First-principles data

Calculations on Ag$_{12}$InAu$_{3}$ (space group Fmm2, no. 42) with r²SCAN yield an electronic DOS in a window of about ±0.4 eV centered on the Fermi energy of 0.257 states/eV per atom and an enthalpy of mixing ΔH$_{mix}$ from the Pmmn end members Ag$_{3}$In and Ag$_{3}$Au of 0.559 meV atom⁻¹. Calculations on a neutral Fe vacancy in MgLa$_{2}$FeO$_{6}$ (space group R$\bar{3}$, no. 148) (40-atom supercell) with GGA-PBEsol yield an electronic DOS in a window of about ±0.4 eV centered on the Fermi energy of 0.345 states/eV per atom, an electron spin polarization in an energy window around E$_{F}$ of 12.79 %, a net spin magnetization integrated over the cell of 8.081 Bohr magnetons and a maximum local spin moment of 2.178 Bohr magnetons. Calculations on a neutral N interstitial in Y3TiGa12 (space group P4/mmm) (32-atom cell) with DFT-LDA yield an electronic DOS in a window of about ±0.4 eV centered on the Fermi energy of 0.415 states/eV per atom. Calculations on substitutional Ni on the Ti site (6-fold site) in epsilon-TiO (1 in every 18 substituted) with GGA-PBEsol yield an electronic DOS in a window of about ±0.4 eV centered on the Fermi energy of 0.256 states/eV per atom, an electron spin polarization in an energy window around E$_{F}$ of -14.38 %, a net spin magnetization integrated over the cell of 0.867 Bohr magnetons and a maximum local spin moment of 0.662 Bohr magnetons. With BEEF-vdW, we obtain for Ca$_{3}$In$_{3}$Sn$_{2}$ (space group Cmcm, no. 63) an electronic DOS in a window of about ±0.4 eV centered on the Fermi energy of 0.519 states/eV per atom. Calculations on D03 Fe$_{3}$Ga (space group Fm$\bar{3}$m, no. 225) with GGA-PBEsol yield an electronic DOS in a window of about ±0.4 eV centered on the Fermi energy of 0.992 states/eV per atom, an electron spin polarization in an energy window around E$_{F}$ of -24.30 % and a maximum local spin moment of 2.409 Bohr magnetons. In experiments on it, the ordered moment is 2.5 μB (for Fe). With HSE, we obtain for substitutional Li on the Ag site in YbAg$_{2}$Si$_{2}$ (space group I4/mmm, no. 139) (1 in every 10 substituted) an electronic DOS in a window of about ±0.4 eV centered on the Fermi energy of 0.275 states/eV per atom. With HSE12s, we obtain for substitutional Bi on the Sc site (8-fold site) in Sc$_{5}$Si$_{3}$ (space group P6$_{3}$/mcm, no. 193) (with 10% bismuth) an electronic DOS in a window of about ±0.4 eV centered on the Fermi energy of 0.489 states/eV per atom. Calculations on Y$_{2}$AgGa$_{9}$ (space group P4/mmm, no. 123) with HSE yield an electronic DOS in a window of about ±0.4 eV centered on the Fermi energy of 0.241 states/eV per atom. With HSE, we obtain for Sn substituting for Al in Y3CuAl3Si2 (space group P31m) (1 in 9) an electronic DOS in a window of about ±0.4 eV centered on the Fermi energy of 0.296 states/eV per atom. Calculations on neutral interstitial Ru in BaRuSbO$_{6}$ (space group P312, no. 149) (27-atom supercell) with GGA-PBEsol yield an electronic DOS in a window of about ±0.4 eV centered on the Fermi energy of 0.334 states/eV per atom, an electron spin polarization in an energy window around E$_{F}$ of -63.82 %, a net spin magnetization integrated over the cell of 6.992 Bohr magnetons and a maximum local spin moment of 1.483 Bohr magnetons. Calculations on Mg$_{2}$TaAlB$_{8}$ (space group P6/mmm, no. 191) with r²SCAN yield an electronic DOS in a window of about ±0.4 eV centered on the Fermi energy of 0.147 states/eV per atom.